formula & space group & method & equilibrium volume predicted by a machine-learned interatomic potential [Å3/atom] & MLIP formation energy (MLIP-relaxed structures) [eV/atom] & formation energy with respect to competing phases, with relaxations and energies from the same ML interatomic potential [meV atom⁻¹] & observed \\
\hline
orthorhombic ZnTaN$_{2}$ & Pna2$_{1}$ & the learned potential PET-MAD, at its own relaxed structure and not DFT's & 12.74 & -0.664 & 233 & - \\
triclinic Zn$_{5}$Ta$_{2}$O$_{5}$ & P-1 & the learned potential PET-MAD, at its own relaxed structure and not DFT's & 14.85 & -1.587 & 216 & - \\
rhombohedral Rh$_{2}$TiS$_{5}$ & R-3c & the learned potential PET-MAD, at its own relaxed structure and not DFT's & 17.65 & -0.890 & 68 & - \\
monoclinic SrY$_{2}$Se$_{4}$ & P2/m & the learned potential PET-MAD, at its own relaxed structure and not DFT's & 30.35 & -2.256 & 33 & - \\
trigonal Y$_{2}$Zn$_{3}$N$_{4}$ & P-3m1 & the learned potential PET-MAD, at its own relaxed structure and not DFT's & 12.94 & -0.853 & 100 & - \\
triclinic Zn$_{3}$Ge$_{3}$N$_{2}$ & P1 & the learned potential PET-MAD, at its own relaxed structure and not DFT's & 14.88 & -0.029 & 144 & - \\
Ba2O & Ibam & the learned potential PET-MAD, at its own relaxed structure and not DFT's & 46.27 & -1.880 & -19 & - \\
monoclinic Ba$_{2}$Sr$_{2}$BeO$_{5}$ & C2/m & the learned potential PET-MAD, at its own relaxed structure and not DFT's & 16.38 & -2.892 & 52 & - \\
CaAuAs & P-6m2 & the learned potential PET-MAD, at its own relaxed structure and not DFT's & 22.79 & -0.945 & 35 & - \\
monoclinic Ti$_{6}$C$_{3}$O$_{4}$ & C2/m & the learned potential PET-MAD, at its own relaxed structure and not DFT's & 10.31 & -2.188 & -9 & - \\
monoclinic Ni$_{2}$Bi & P2$_{1}$/c & the learned potential PET-OMATPES, at its own relaxed structure and not DFT's & 18.63 & 0.034 & 34 & - \\
rhombohedral Gd$_{3}$GaO$_{6}$ & R3m & the learned potential PET-OMATPES, at its own relaxed structure and not DFT's & 13.71 & -3.246 & 108 & Gd3GaO6 (Cmc21): volume 13.89 Å³/atom (diffraction) \\
orthorhombic ZrO$_{2}$ & Pnma & the learned potential PET-MAD, at its own relaxed structure and not DFT's & 11.39 & -3.726 & 29 & ZrO2 (P21/c): volume 11.73 Å³/atom (298 K, diffraction); ZrO2 (baddeleyite, P21/c): formation enthalpy -1100.6 kJ/mol (298 K) \\
Si4Se9 & P1 & the learned potential PET-MAD, at its own relaxed structure and not DFT's & 28.23 & -0.408 & 85 & - \\
Zn2Ge & F-43m & the learned potential PET-MAD, at its own relaxed structure and not DFT's & 17.32 & 0.119 & 119 & - \\
orthorhombic Ca$_{3}$Rh$_{2}$Si$_{2}$ & Pbcm & the learned potential PET-MAD, at its own relaxed structure and not DFT's & 20.89 & -0.800 & -7 & - \\
GeNb2O5 & P1 & the learned potential PET-MAD, at its own relaxed structure and not DFT's & 14.67 & -2.428 & 92 & - \\
orthorhombic RuOI$_{2}$ & Immm & the learned potential PET-MAD, at its own relaxed structure and not DFT's & 25.49 & -0.471 & 43 & - \\
triclinic InW$_{3}$O$_{9}$ & P1 & the learned potential PET-MAD, at its own relaxed structure and not DFT's & 13.94 & -2.177 & 4 & - \\
monoclinic CaMnSeO$_{4}$ & C2/c & the learned potential PET-OMATPES, at its own relaxed structure and not DFT's & 15.47 & -1.875 & 229 & - \\
monoclinic GaHfO$_{3}$ & P2$_{1}$/c & the learned potential PET-MAD, at its own relaxed structure and not DFT's & 13.24 & -2.941 & 43 & - \\
orthorhombic Al$_{3}$NTe$_{3}$ & C222$_{1}$ & the learned potential PET-MAD, at its own relaxed structure and not DFT's & 23.48 & -0.582 & 291 & - \\
orthorhombic SrAl & Cmcm & the learned potential PET-MAD, at its own relaxed structure and not DFT's & 33.48 & -0.226 & 36 & - \\
monoclinic CuGa & C2/m & the learned potential PET-MAD, at its own relaxed structure and not DFT's & 14.16 & -0.113 & -1 & - \\
orthorhombic CsRuClO$_{3}$ & Pmc2$_{1}$ & the learned potential PET-MAD, at its own relaxed structure and not DFT's & 20.28 & -1.154 & 196 & - \\
triclinic Ca$_{4}$ZrH$_{10}$Si$_{4}$O$_{19}$ & P1 & the learned potential PET-MAD, at its own relaxed structure and not DFT's & 10.36 & -2.393 & 45 & - \\
Sn2PO4F & P21/c & the learned potential PET-MAD, at its own relaxed structure and not DFT's & 18.02 & -2.042 & 29 & - \\
monoclinic AuP$_{2}$ & C2/c & the learned potential PET-MAD, at its own relaxed structure and not DFT's & 18.44 & -0.152 & -16 & - \\
La2O3 & P42/nmc & the learned potential PET-MAD, at its own relaxed structure and not DFT's & 18.24 & -3.613 & 75 & La2O3 (Ia-3): volume 18.62 Å³/atom (diffraction); La2O3 (P-3m1): formation enthalpy -1792 kJ/mol, or -3.714 eV/atom (powder, 298.15 K, assessed combustion and solution calorimetry) \\
monoclinic BaYBO$_{4}$ & C2/m & the learned potential PET-MAD, at its own relaxed structure and not DFT's & 13.93 & -3.287 & 72 & - \\
ScSi2 & Pmma & the learned potential PET-MAD, at its own relaxed structure and not DFT's & 18.71 & -0.479 & 104 & ScSi2 (P6/mmm): volume 14.97 Å³/atom (diffraction) \\
tetragonal CaAgBi$_{2}$ & P4/nmm & the learned potential PET-MAD, at its own relaxed structure and not DFT's & 27.07 & -0.456 & 32 & - \\